Calculated properties

GGA-PBE gives Al₃Ga₂BN₆ in No. 8 an E_f of -0.86 eV atom⁻¹.
GGA-PBEsol gives Pt2NiAg2Cu7 in Pmmm (at 16 GPa) (remark: doubtful: the average over energy may be far from the value at the Fermi level itself, and can even change the other way) a DOS within ~0.4 eV of EF of 0.439 states/eV per atom.
HSE gives a sheet of Sn4Se4TeS3 (on the lattice of Zr4Se4TeS3) a valence band maximum below the vacuum level of 6.28 eV.
HSE06@PBE predicts that Pt₃RbCsS₄ in No. 42 has a computed Eg of 2.55 eV.
GGA-PBE predicts that AlGaPSb in No. 156 has an E_f of -0.26 eV atom⁻¹.
GGA-PBE predicts that CsCl-type NiAl (+3% (111) biaxial strain) has a computed Eg of 0.00 eV. Experimentally, unstrained NiAl (CsCl structure, Pm-3m) has a band gap of 0 eV (metallic, no gap).
GGA-PBEsol predicts that a sheet of In3Se2S (remark: doubtful) has a hole effective mass mh* harmonically averaged over directions of 7.656 mₑ.
r²SCAN gives Cu₂Ru₄Ta₃Ti₃ in No. 164 (-1.2% (0001) biaxial strain) a lattice parameter a of 4.324 Å, a lattice constant c of 10.92 Å, a mass density of 11.44 g cm⁻³, an average nearest-neighbor distance of 2.642 Å, a d_min(Ti–first shell) of 2.616 Å and a distance from titanium to the furthest atom in its first coordination sphere of 3.125 Å.
HSE gives GeSi₄ in No. 166 a computed minimum vertical band gap of 1.939 eV.
PET-OMat-S (machine-learned potential) gives Pb₂SeTe in No. 156 an E_f of -0.39 eV atom⁻¹.
GGA-PBEsol gives Te2V2O9 in Fdd2 a lattice parameter a of 6.753 Å, a lattice parameter b of 28.00 Å, a lattice constant c of 7.051 Å, a mass density of 4.993 g cm⁻³, an average nearest-neighbor distance of 1.786 Å and a d_min(Te–first shell) of 1.895 Å. Experiment gives Te2V2O9 (Fdd2) a = 6.794, b = 28.01, c = 7.218 Å (diffraction, on the paper's own axes).
GGA-PBEsol gives YAlN2 in P3m1 (-2.4% biaxial strain in the (0001) plane, other dimensions held) a me* of 0.33 mₑ.
GGA-PBEsol gives AlCuRbN₂ in No. 115 (+1.5% (001) biaxial strain, out-of-plane dimension fixed) a DOS within ~0.2 eV of EF of 0.607 states/eV per atom, a total energy per atom referenced to zero strain of 3.162 meV atom⁻¹ and an average in-plane stress (tensile positive) of 1.379 GPa.
PBE+D3(BJ) gives Ga3SeS2 in C2/m (-0.8% biaxial strain in the (010) plane) a lattice parameter a of 18.84 Å, a lattice parameter b of 3.675 Å, a lattice constant c of 8.003 Å, a mass density of 4.369 g cm⁻³, an average nearest-neighbor distance of 2.362 Å and a d_min(S–first shell) of 2.338 Å.
r²SCAN gives NiAs-type TiSb in No. 194 (P63/mmc symmetry prior to optimization) a lattice parameter a of 4.052 Å, a lattice constant c of 6.202 Å, a mass density of 6.387 g cm⁻³, an average nearest-neighbor distance of 2.807 Å and a minimum distance from Ti to any other atom of 2.807 Å. Measurements on TiSb (P63/mmc) find a = 4.07 Å (NiAs type, X-ray diffraction).
r²SCAN predicts that AlGaN₂ in No. 156 has a mean atomic volume of 10.9 Å³/atom.
GFN1-xTB (tight binding) predicts that SnGe7 in Pmm2 (-0.8% biaxial strain in the (001) plane) has a mean atomic volume of 25.0 Å³/atom.
DFT-LDA gives ClF₃ in No. 36 (remark: doubtful) a me* of 3.49 mₑ.
rSCAN gives WGe in No. 187 an E_f of 0.24 eV atom⁻¹.
GGA-PBE gives V₂PAsS₆ in No. 8 a DOS within ~0.2 eV of EF of 0.512 states/eV per atom, a DOS spin polarization near EF of 99.90 % and a maximum local spin moment of 2.253 μ_B.
GGA-PBEsol gives K2Hg2PSb in P-6m2 an E_f of -0.29 eV atom⁻¹.
HSE predicts that Ti₂LuCsO₆ in No. 38 has a computed Eg of 4.30 eV.
GGA-PBEsol gives AlScO₃ in No. 12 (-0.75% uniaxial deformation along [100]) a mean atomic volume of 11.2 Å³/atom. Experiment gives unstrained AlScO3 (Pnma) a volume of 9.30 Å³/atom (293 K, diffraction).
PET-OMat-S (machine-learned potential) predicts that In2GaAlSb4 in R3m has a lowest Γ-point phonon frequency excluding acoustic modes (imaginary reported as negative) of 27.82 cm^-1.
GGA-PBEsol gives a nanosheet of CuCl an in-plane ⟨Y2D⟩ of 22.03 N/m.
GGA-PBE gives Zn₂CdMgO₄ in No. 6 (+3.6% uniaxial deformation along [010]) a mean atomic volume of 13.5 Å³/atom.
r2SCAN+D3(BJ) predicts that Cu2S in Pn-3m has a hole effective mass mh* harmonically averaged over directions of 0.554 mₑ. Experiment gives Cu2S (chalcocite, P21/c) a hole mass of 1.5 m_e (approximate).
GGA-PBE predicts that L12 Pt₃Mn has a mass density of 17.58 g cm⁻³, an average nearest-neighbor distance of 2.776 Å, a lattice parameter a of 3.925 Å and a mean Pt-site bond distance (CN = 12) of 2.776 Å. Measurements on Pt3Mn (Pm-3m) find a = 3.9 Å (cP4).
LAK gives MoZrC₂ in No. 166 (-3.6% uniaxial deformation along [0001]) a computed Eg of 0.00 eV.
GGA-PBEsol predicts that NbV₂TiO₈ in No. 35 (+3.38% shear deformation between [001] and [100]) has a DOS within ~0.4 eV of EF of 0.382 states/eV per atom, a DOS spin polarization near EF of 82.37 %, a maximum local spin moment of 1.380 μ_B, a total energy per atom referenced to zero strain of 4.013 meV atom⁻¹ and a shear stress of 3.650 GPa.
r2SCAN+rVV10 predicts that TaZr₂HfSe₈ in No. 160 (at 4 gigapascals) has a DOS within ~0.4 eV of EF of 0.363 states/eV per atom.
GGA-PBEsol predicts that Rh₂ThSi₂ in No. 139 (+2.4% (100) biaxial strain, out-of-plane dimension fixed) has a lowest Γ-point phonon frequency excluding acoustic modes (imaginary reported as negative) of 104.9 cm^-1.